Co5AgPd [P21/m] was studied in DFT-LDA (remark: doubtful: it includes the strain energy of another functional's geometry), where its formation energy equals 0.26 eV per atom. Within TPSS, monoclinic BiS2 [C2/m, no. 12] (remark: doubtful: it includes the strain energy of another functional's geometry) is found to have a formation energy of -0.31 eV per atom. monoclinic ordered Sn0.2Ge0.8Te [Cm, no. 8] was studied in DFT (PBE), where its formation energy equals -0.12 eV per atom. monoclinic La4S5O [Cm, no. 8] was studied in DFT (PBE), where its formation energy equals -2.38 eV per atom. triclinic Cs3Mg3Br5Cl4 [P-1, no. 2] was studied in r2SCAN meta-GGA, where its formation energy equals -2.11 eV per atom. monoclinic Sn3Ge2Si4C3 [Cm, no. 8] was studied in MACE-MPA-0 (machine-learned potential) (remark: doubtful: it relaxed to a cell whose proportions differ from the given one's by over 8%), where its formation energy equals 0.36 eV per atom. MgZnSiGeO6 [R3] was studied in MACE-MPA-0 (machine-learned potential), where its formation energy equals -2.28 eV per atom. Within rev-vdW-DF2, monoclinic NbWS4 [Cm, no. 8] is found to have a formation energy of -1.09 eV per atom. orthorhombic KNaAlGaTe4 [I222, no. 23] was studied in rev-vdW-DF2, where its formation energy equals -0.69 eV per atom. wurtzite ZnO [P63mc] was studied in PBEsol+D3(BJ) (remark: doubtful: it includes the strain energy of another functional's geometry), where its formation energy equals -1.43 eV per atom. In the lab, it shows a formation enthalpy of -350.5 kJ/mol (wurtzite, 298.15 K). monoclinic HfZrV2Te8 [P2/m, no. 10] was studied in LAK (remark: doubtful: it includes the strain energy of another functional's geometry), where its formation energy equals -0.51 eV per atom. Within PW91, BaCa2PbO [P4/mmm] (remark: doubtful: it includes the strain energy of another functional's geometry) is found to have a formation energy of -1.44 eV per atom. monoclinic GeHfSiN4 [P21/m, no. 11] was studied in DFT (PBEsol) (remark: doubtful), where its formation energy equals -0.95 eV per atom. monoclinic In5GaTe3Se3 [Cm, no. 8] was studied in vdW-DF-C09 (remark: doubtful: it includes the strain energy of another functional's geometry), where its formation energy equals -0.38 eV per atom. K5BaSrSb3 [I-4m2] was studied in DFT (PBEsol), where its formation energy equals -0.60 eV per atom. Within DFT-LDA, trigonal Zn6P3I2Br [P31m, no. 157] is found to have a formation energy of -0.29 eV per atom. tetragonal Sr2HfTiO6 [I4/m, no. 87] was studied in r2SCAN meta-GGA, where its formation energy equals -3.54 eV per atom. Within PET-OMat-S (machine-learned potential), an ultrathin sheet of α-SnSe (1 ML) (remark: doubtful: it includes the strain energy of another functional's geometry) is found to have a formation energy of -0.41 eV per atom. NiCuAlIn [I4/mmm] was studied in DFT (PBEsol) (remark: doubtful: it includes the strain energy of another functional's geometry), where its formation energy equals -0.18 eV per atom. Within PBE+D3(BJ), rhombohedral ordered In0.5Ga0.5Se [R3m, no. 160] is found to have a formation energy of -0.49 eV per atom. trigonal NbBiCl [P3m1, no. 156] was studied in DFT-LDA (remark: doubtful: it includes the strain energy of another functional's geometry), where its formation energy equals -0.58 eV per atom. Within DFT-LDA, a sheet of BiSbSe3 [R3m] (1 layer) (remark: doubtful: it includes the strain energy of another functional's geometry) is found to have a formation energy of -0.25 eV per atom. Within PET-OMat-S (machine-learned potential), an ultrathin sheet of trigonal SiH [P-3m1, no. 164] (1 ML) (remark: doubtful: it includes the strain energy of another functional's geometry) is found to have a formation energy of 0.02 eV per atom. trigonal AgInSe2 [P3m1, no. 156] was studied in DFT (PBEsol), where its formation energy equals -0.30 eV per atom. Measurements on AgInSe2 (I-42d) find a formation enthalpy of -241.8 kJ/mol. tetragonal Ti4V4Mn4Fe3Co [I4mm, no. 107] was studied in SevenNet-0 (machine-learned potential), where its formation energy equals -0.34 eV per atom. LaLuY2O6 [Cm] was studied in TPSS (remark: doubtful: it includes the strain energy of another functional's geometry), where its formation energy equals -3.56 eV per atom. Within DFT (PBEsol), tetragonal ordered Zr0.25Ti0.75O2 [I-42m, no. 121] is found to have a formation energy of -3.17 eV per atom. Within DFT (PBE), cubic MoTe2 [Pa-3, no. 205] is found to have a formation energy of 0.10 eV per atom. Experimentally, MoTe2 (P21/m) has a formation enthalpy of -84 kJ/mol (powder, 298.15 K, quoted from O'Hare and Hope). Within PBE+D3(BJ), rhombohedral BiSbTe2Se [R3m, no. 160] is found to have a formation energy of -0.22 eV per atom. monoclinic Sb4Se3SI4 [Pm, no. 6] was studied in DFT (PBEsol), where its formation energy equals -0.41 eV per atom. hexagonal CoAg [P-6m2, no. 187] was studied in DFT (PBE) (remark: doubtful: it includes the strain energy of another functional's geometry), where its formation energy equals 0.50 eV per atom. K4Mg3NiF12 [Im-3m] was studied in DFT (PBEsol), where its formation energy equals -3.00 eV per atom.